Calculated properties

* triclinic Gd$_6$CoCl$_{10}$ [P$\bar{1}$, No. 2]: r2SCAN+rVV10 calculated band gap E$_g$ 0.41 eV
* rhombohedral CsIrTe$_2$ [R$\bar{3}$m, No. 166]: DFT (PBE) calculated band gap E$_g$ 0.83 eV
* K2PtH2 [I4/mmm]: r2SCAN meta-GGA calculated band gap E$_g$ 1.52 eV
* orthorhombic NaV$_2$O$_5$ [Pmmn, No. 59]: HSE06 hybrid DFT calculated band gap E$_g$ 1.56 eV; vs measured: optical gap = 0.9 eV (single crystal, 300 K, ellipsometry)
* rock-salt rubidium iodide: HSE06 hybrid DFT calculated band gap E$_g$ 4.84 eV; vs measured: band gap = 6.1 eV (rocksalt)
* monoclinic Sr$_2$GaPaO$_6$ [P2$_1$/c, No. 14]: HSE06 hybrid DFT calculated band gap E$_g$ 5.20 eV
* monoclinic P$_3$O$_5$F$_3$ [Cm, No. 8]: r2SCAN+D4 calculated band gap E$_g$ 5.73 eV
* rhombohedral calcium titanium trioxide (CaTiO$_3$) [R$\bar{3}$, No. 148]: DD-RSH-CAM calculated band gap E$_g$ 7.01 eV; vs measured: CaTiO3 (perovskite, Pnma): band gap = 3.5 eV (approximate)
* tetragonal zirconium silicon telluride (ZrSiTe) [P4/nmm, No. 129]: HSE06 hybrid DFT calculated band gap E$_g$ 0.00 eV
* cubic Cs$_2$LiYI$_6$ [Fm$\bar{3}$m, No. 225]: G0W0 with spin-orbit coupling calculated band gap E$_g$ 5.02 eV
* tetragonal Co$_8$N [P4/mmm, No. 123]: r2SCAN meta-GGA calculated band gap E$_g$ 0.00 eV
* CsRb2As [P-3m1]: HSE06 hybrid DFT calculated band gap E$_g$ 0.46 eV